First-principles data

Task: estimate the G₀W₀@r2SCAN result for pyrochlore In2Ge2O7.
Answer: calculated Eg (G0W0) 3.50 eV
Measurements on In2Ge2O7 (C2/m) find a band gap of 4.43 eV.

Task: estimate the G₀W₀@r2SCAN result for NdNb2O6F in #74 (remark: 4f levels left out).
Answer: calculated Eg (G0W0) 4.15 eV

Q: What does G₀W₀@r2SCAN give for Mg5ZnO6 in #12?
A: The calculated Eg (G0W0) is 6.78 eV.

Q: What does G₀W₀@r2SCAN give for BiAsSe3 in #62 (against: water)?
A: The calculated Eg (G0W0) is 0.90 eV.

Q: What does G₀W₀@r2SCAN give for BiInSe3 in Ama2?
A: The calculated Eg (G0W0) is 1.95 eV.
Experimentally, BiInSe3 (alloy, R-3m) has a band gap of 0.85 eV (film, optical).

Q: What does G₀W₀@r2SCAN give for InGa2AlO6 in #15?
A: The calculated Eg (G0W0) is 4.61 eV.

Q: What does G₀W₀@r2SCAN give for Ga2TeSe2 in Cc?
A: The calculated Eg (G0W0) is 1.58 eV.

Task: estimate the G₀W₀@r2SCAN result for Bi2OTe2 in #129.
Answer: calculated Eg (G0W0) 0.85 eV

Q: What does G₀W₀@r2SCAN give for Sr3Sc2O6 in #139?
A: The calculated Eg (G0W0) is 4.69 eV.

Task: estimate the G₀W₀@r2SCAN result for Ba2AuInO4 in #123.
Answer: calculated Eg (G0W0) 3.23 eV

Task: estimate the G₀W₀@r2SCAN result for Mg4HgS5 in #82.
Answer: calculated Eg (G0W0) 4.20 eV

Task: estimate the G₀W₀@r2SCAN result for orthorhombic MgGeN2 in #33.
Answer: calculated Eg (G0W0) 4.63 eV
Experiment gives MgGeN2 (Pna21) a band gap of 4.28 eV (film, optical transmittance).